Calculated properties

When LiBr (Fm-3m) is measured, the volume is 20.81 Å³/atom (diffraction). rock-salt LiBr [Fm-3m] was studied in PET-OMat-S (machine-learned potential), where its volume equals 20.9 Å³ per atom.